Computed values

With HSE, we obtain for Ba24CrW7O48 in Fm-3m a mean atomic volume of 17.1 Å^3/atom.
Calculations on TiCd7Hg8Te8S8 in P1 with r2SCANh yield a mean atomic volume of 29.9 Å^3/atom.
Calculations on InPd3C in Pm-3m with r²SCAN yield a mean atomic volume of 14.5 Å^3/atom.
With r2SCAN+U, we obtain for V2MnAg2BaO8 in P-3 a mean atomic volume of 13.9 Å^3/atom. In the lab, it shows a volume of 13.95 Å³/atom (diffraction).
Calculations on FeB in Cmcm with r²SCAN yield a mean atomic volume of 8.1 Å^3/atom. In experiments on FeB (Pnma), the volume is 8.23 Å³/atom (300 K, diffraction).
With r²SCAN, we obtain for BaHf4N6 in P21/m a mean atomic volume of 15.2 Å^3/atom.
Calculations on Hf7Zr(CN2)16 in C2 with r2SCANh yield a mean atomic volume of 16.1 Å^3/atom.
Calculations on D023 TlPd3 with r²SCAN yield a mean atomic volume of 16.5 Å^3/atom.
With r²SCAN, we obtain for GaTa3C2 in P63/mmc a mean atomic volume of 13.1 Å^3/atom.
With r2SCAN+rVV10, we obtain for ZrTeS in P-3m1 a mean atomic volume of 26.6 Å^3/atom.
Calculations on Hg4RbCs7Ge4Te16 in F222 with HSEsol yield a mean atomic volume of 37.0 Å^3/atom.
With r²SCAN, we obtain for Cd5Sr6 in Immm a mean atomic volume of 35.8 Å^3/atom.
With r2SCAN+rVV10, we obtain for Bi2O6S in Pnma a mean atomic volume of 12.8 Å^3/atom.
Calculations on MgPbF6 in R-3 with r²SCAN yield a mean atomic volume of 13.7 Å^3/atom. When it is measured, the volume is 13.88 Å³/atom (diffraction).
Calculations on GaTa2 in P42/mnm with r²SCAN yield a mean atomic volume of 16.7 Å^3/atom.
With r²SCAN, we obtain for Li2Cu4S3 in C2/m a mean atomic volume of 15.3 Å^3/atom.
Calculations on Zn16Si16As15P16N in C2 (treated as non-magnetic) with r2SCANh yield a mean atomic volume of 19.7 Å^3/atom.
With r2SCAN+D4, we obtain for ZrSe5 in Cmcm a mean atomic volume of 26.7 Å^3/atom.
Calculations on NaLa2IrO6 in P21/c with r²SCAN yield a mean atomic volume of 13.4 Å^3/atom. In the lab, it shows a volume of 13.35 Å³/atom (diffraction).
Calculations on V7ScSr32N32 in P1 with r²SCAN yield a mean atomic volume of 18.7 Å^3/atom.
Calculations on Zr4Sr4O11 in Pm with r2SCANh yield a mean atomic volume of 14.6 Å^3/atom.
With r2SCAN+rVV10, we obtain for GaSiSe3 in R-3 a mean atomic volume of 22.9 Å^3/atom.
Calculations on NbTiC2 in C2/m with r²SCAN yield a mean atomic volume of 10.7 Å^3/atom.
Calculations on Sn4Ga2Mn6Tm in P6/mmm with r²SCAN yield a mean atomic volume of 18.0 Å^3/atom.
Calculations on NiAg3O6 in P2/m with r²SCAN yield a mean atomic volume of 11.2 Å^3/atom.
Calculations on AlZnAsSe in R3m with r2SCANh yield a mean atomic volume of 22.7 Å^3/atom.
Calculations on Sn2Te3 in R-3m with r²SCAN yield a mean atomic volume of 32.8 Å^3/atom.
With r²SCAN, we obtain for MnP-type nickel monosilicide a mean atomic volume of 11.9 Å^3/atom. When it is measured, the volume is 12.15 Å³/atom (diffraction).
Calculations on ZrSc5C4 in C2/m with r²SCAN yield a mean atomic volume of 15.7 Å^3/atom.
Calculations on PbGe2I6 in R-3 with r2SCAN+rVV10 yield a mean atomic volume of 37.8 Å^3/atom.
Calculations on ScCd15 in P4/mmm with r²SCAN yield a mean atomic volume of 21.6 Å^3/atom.
Calculations on Sr2Rh2Zn in Immm with r²SCAN yield a mean atomic volume of 22.4 Å^3/atom.